DFT results

r²SCAN run on SrTiF6 (space group R-3m), (11-20) surface, 3.6 Å film finished: calculated band gap = 5.29 eV
HSE run on Ag₂HgGeSeTe₃ (space group #8), (0 1 0) slab, 8.9 Å film finished: calculated band gap = 1.62 eV
HSE03 run on AmCl₃ (americium(III) chloride) (space group #176) (remark: doubtful) finished: calculated band gap = 1.99 eV
rev-vdW-DF2 run on Bi₃SeS₃ (space group #11), (0 1 0) slab, 7.7 Å film finished: calculated band gap = 0.51 eV
r²SCAN+SOC run on TiAg4 (space group I4/m), (100) surface, 6.4 Å film finished: calculated band gap = 0.00 eV
r²SCAN run on Ge₃Te₄ (space group #12), (1 1 0) slab, 11.4 Å film finished: calculated band gap = 0.00 eV
MS1 run on Hg₂ZnSeTe₂ (space group #8) finished: calculated band gap = 0.00 eV
HSE run on Cd₂SnSe₂S₂ (space group #1) finished: calculated band gap = 2.02 eV
DFT-LDA run on SrOsO₃ (space group #12), (0 0 1) slab, 12.3 Å film finished: calculated band gap = 0.15 eV
HSE run on Rh3Sn (space group Pm-3m), (111) surface, 9.0 Å film finished: calculated band gap = 0.00 eV
HSE12 run on YPd₇Si₂ (space group #139), (1 0 0) slab, 4.0 Å film finished: calculated band gap = 0.00 eV
HISS run on ScCrO3 (space group Pnma), (001) surface, 5.0 Å film (remark: not the ground state) finished: calculated band gap = 4.35 eV
HSE run on In₂Sn₇ (space group #162), (10-11) slab, 8.5 Å film finished: calculated band gap = 0.00 eV
HISS run on ScAg₈ (space group #139), (1 1 0) slab, 6.1 Å film finished: calculated band gap = 0.00 eV
HSE run on BaCaZn, (100) film, about 14 Å thick (on the ordered crystal's own axes), with Cd for the outermost Ca finished: calculated band gap = 0.00 eV
SCAN+rVV10 run on InGaSSe (space group Pmn21) finished: calculated band gap = 1.42 eV
HSEsol run on B2 thorium monoselenide finished: calculated band gap = 0.00 eV; vs experiment: ThSe (Fm-3m): band gap 0 eV (a metal, no gap)
HSE run on Fe (space group Fm-3m) (remark: doubtful) finished: calculated band gap = 0.00 eV; vs experiment: Fe (Im-3m): band gap 0 eV (a metal, no gap)
r²SCAN+SOC run on Sr₂BaBN₃ (space group #123) finished: calculated band gap = 0.22 eV
r²SCAN+SOC run on BaAlGeF (space group #129), (1 0 1) slab, 3.9 Å film finished: calculated band gap = 1.03 eV
HISS run on Y₅Ag (space group #123) finished: calculated band gap = 0.00 eV
HSE run on Sr₄Ni₂Pt₆Si₇Ge (space group #121) finished: calculated band gap = 0.00 eV
r²SCAN run on Ag₂Sb₂SeS₅ (space group #8) finished: calculated band gap = 0.00 eV
PBEsol+DMFT run on Sc₃NiZn₂ (space group #65) finished: calculated band gap = 0.00 eV